With HSE, we obtain for LaIrNbO6 (P-31c, #163) a maximum atom-resolved spin moment of 0.731 μB.

With LDA, we obtain for LaNi5 (P6/mmm, #191) (cell parameters taken from PuNi5) a density of states within about 0.2 eV of the Fermi energy of 1.148 states/eV per atom and a maximum atom-resolved spin moment of 0.000 μB.

With r²SCAN, we obtain for HfZr3S6Se2 (R-3m, #166) a c13 of 22.03 GPa, a c33 of 100.1 GPa, a c44 of 29.10 GPa, a polycrystalline Poisson's ratio ν (Hill average) of 0.228, an aggregate compressional wave velocity VP of 4.287 km/s and an isotropic aggregate VS of 2.545 km/s.

With GGA-PBEsol, we obtain for NiIn2S4 (I-4) an E_form of -0.41 eV/atom.

With HSE, we obtain for ErCoC (P42/mmc, #131) (uniaxially strained by -1.6% along [100]) a calculated energy band gap of 0.00 eV.

Calculations on Sr3Al2In4 (C2/m) with HSE yield a density of states within about 0.2 eV of the Fermi energy of 0.307 states/eV per atom.

With mBEEF, we obtain for L12 PuAl3 a density of states within about 0.4 eV of the Fermi energy of 0.988 states/eV per atom and a maximum atom-resolved spin moment of 5.418 μB.

In the lab, unstrained ZnS (F-43m) shows a highest zone-centre phonon of 278 cm⁻¹ (at 16 K, by Raman scattering). Calculations on 4H-ZnS (P63mc, #186) (uniaxially strained by -1% along [0001]) with GGA-PBEsol (remark: without LO-TO splitting) yield a highest phonon wavenumber at q = 0 (without LO–TO splitting) of 341 cm⁻¹.

With r2SCAN+D3(BJ), we obtain for C2H6Hg2O6S2 (C2/c, #15) (under an applied pressure of 1.5 GPa) an electron effective mass of 0.65 m_0.

Calculations on Ti2BiAs (R-3m, #166) (cell parameters taken from Zr2BiAs) with PET-MAD-S 1.6 (machine-learned potential) yield a K0 of 51 GPa.

With rVV10, we obtain for Cu3Nb2S8 (P-3m1, #164) a cell volume per atom of 22.5 Å^3/atom.

Calculations on K2HgSiTe4 (P42/mcm) (P-42m order with 0% unlike pairs) with HSE yield a ΔE relative to the I-42m configuration of 84.63 meV atom⁻¹.

With LDA, we obtain for Na2HgSnSe4 (I-42m, #121) an electron effective mass of 0.17 m_0.

Calculations on Hf4Si2GeZn (P-6m2, #187) with GGA-PBEsol yield a density of states within about 0.2 eV of the Fermi energy of 0.518 states/eV per atom.

Calculations on Mg3Ni3P4 (P-43m, #215) with GGA-PBEsol yield a density of states within about 0.2 eV of the Fermi energy of 0.384 states/eV per atom.

With r²SCAN, we obtain for Zn3STe2 (Imm2, #44) a calculated energy band gap of 1.57 eV.

Calculations on Zn4SSe2Te (R3m, #160) with HSE yield a calculated energy band gap of 1.39 eV.

Calculations on Co3PtNi2 (I41/amd, #141) (under biaxial strain of +1.2% in the (001) plane) with EAM (force field) yield a strain energy per atom of 1.425 meV atom⁻¹ and an avg. in-plane stress (+ = tension) of 1.621 GPa.

Calculations on MgCd2Te3 (Cm, #8) (Imm2 ordering) with MN12-SX yield a calculated energy band gap of 2.06 eV.

With r²SCAN, we obtain for NbMoB2 (Amm2, #38) a density of states within about 0.2 eV of the Fermi energy of 0.374 states/eV per atom and a mean Fermi velocity ⟨vF⟩ of 5.701 10⁵ m/s.

With OFR2, we obtain for Ta2Se3 (P21/m, #11) (under biaxial strain of -1.5% in the (001) plane) a density of states within about 0.2 eV of the Fermi energy of 0.419 states/eV per atom.

With rev-vdW-DF2, we obtain for Pb5C3Ge2 (P3m1) a cell volume per atom of 25.2 Å^3/atom.

With PBEsol0, we obtain for CO2 (P42/mnm, #136) (under an applied pressure of 2 GPa) a calculated minimum direct band gap of 9.713 eV.

With GGA-PBEsol, we obtain for BaFe2SnO6 (P4/mmm, #123) an E_form of -1.61 eV/atom.

Calculations on Ni2N (P42/mnm, #136) with r²SCAN yield a crystal density of 7.577 g/cm³, a nearest-neighbor distance averaged over all atoms of 1.890 Å, a lattice parameter a of 4.530 Å, a lattice parameter c of 2.806 Å and a mean distance between the nickel site and the 3 closest atoms of 1.911 Å.

Calculations on KNaZnO2 (C2/m, #12) with r²SCAN yield an electron effective mass of 0.34 m_0.

Calculations on Lu2Cu2SrPbS6 (Amm2, #38) with HISS (remark: doubtful) yield an electron effective mass of 0.60 m_0.

With HSE, we obtain for Pb3SeTe2 (P-3m1, #164) a calculated energy band gap of 0.96 eV.

Calculations on Ca2ScFe3O8 (Cm, #8) (cell parameters taken from Ca2ScIn3O8) with HSE yield a calculated energy band gap of 2.41 eV.

With LC-ωPBE, we obtain for GaAl4As4Sb (Imm2, #44) (under biaxial strain of -1.5% in the (001) plane) (remark: doubtful: the k-mesh, or the interpolation on it, may be too coarse) a calculated minimum direct band gap of 7.469 eV.

Calculations on BaCu4P2 (R-3m, #166) (under biaxial strain of -3% in the (0001) plane) with HSE yield a density of states within about 0.2 eV of the Fermi energy of 0.179 states/eV per atom.

With MACE-MPA-0 (machine-learned potential), we obtain for TaWFe4 (P-3m1) a cell volume per atom of 12.7 Å^3/atom.